crystal, space group, case, theory, mean atomic volume [Å³ per atom], experiment
Cr21Ga2C6, Fm-3m, -, DFT-PBE, 10.3, -
trigonal Hg2Zn2S3Se, "P3m1, no. 156", -, PET-OMat-S (machine-learned potential), 24.3, -
cubic SrHg, "Pm-3m, no. 221", -, SevenNet-l3i5 (machine-learned potential), 32.5, volume 30.16 Å³/atom (diffraction)
monoclinic CoNiSi2, "P2_1, no. 4", -, PET-MAD-S 1.6 (machine-learned potential), 10.7, -
LaBiGa2O6, R3, -, DFT-PBE, 12.4, -
cubic Ba2CaWO6, "Fm-3m, no. 225", (001) in-plane biaxial strain of -0.8%, PET-MAD-S 1.6 (machine-learned potential), 14.6, unstrained Ba2CaWO6 (I4/m): volume 14.76 Å³/atom (diffraction)
HfTa4NbC6, P3m1, -, PET-MAD-S 1.6 (machine-learned potential), 11.3, -
hexagonal GeSiO4, "P6_3, no. 173", (0001) in-plane biaxial strain of -1%, rigid-ion Morse (force field), 18.6, -
monoclinic GeSi3O8, "C2, no. 5", +1.6% uniaxial strain parallel to [010], MACE-MPA-0 (machine-learned potential), 16.0, -
cubic perovskite BaZrO3, -, under 6 GPa pressure, DFT-PBE, 14.7, BaZrO3 (Pm-3m) at ambient pressure: volume 14.73 Å³/atom (diffraction)
orthorhombic SrPbSiGeO6, "Pmmm, no. 47", (001) in-plane biaxial strain of +3%, PET-OMAD-S (machine-learned potential), 11.0, -
cubic SrTiO3, "Pm-3m, no. 221", under 4 GPa pressure, DFT-PBEsol, 11.6, SrTiO3 (Pm-3m) at ambient pressure: volume 11.91 Å³/atom (diffraction)
trigonal YInAlN3, "P3m1, no. 156", -, AM05, 11.7, -
orthorhombic InGaSeTe, "Ima2, no. 46", (001) in-plane biaxial strain of +1.5%, MACE-MPA-0 (machine-learned potential), 30.0, -
rhombohedral CoNi3Si4, "R3, no. 146", (0001) in-plane biaxial strain of -1.5%, DFT (r2SCAN), 10.7, -
LaTaP2Cl2, R-3m, -, PET-MAD-S 1.6 (machine-learned potential), 23.4, -
TiTa, Cmmm, -2.4% uniaxial strain along [100], EAM (force field), 17.8, -
orthorhombic Ta2AsP, "Imm2, no. 44", +4.5% uniaxial strain parallel to [010], DFT-PBE, 17.0, -
Na2ZnS2, P21/c, -, DFT (LDA), 20.0, -
SnSiO4, Cmmm, -, MACE-MPA-0 (machine-learned potential), 10.2, -
Hf2Zr2CN3, Imm2, +1% biaxial strain in the (010) plane, PET-OMAD-S (machine-learned potential), 12.0, -
CaSrNF, R3m, +1% biaxial strain in the (0001) plane, PET-MAD-S 1.6 (machine-learned potential), 17.4, -
CeC3O6H3, R3m, -1% biaxial strain in the (0001) plane, DFT-PBEsol, 10.1, "unstrained CeC3O6H3 (R3m): volume 10.49 Å³/atom (296 K, diffraction)"
monoclinic RuNi3Ge3Si, "Pm, no. 6", (001) in-plane biaxial strain of -1.2%, DFT-PBE, 13.6, -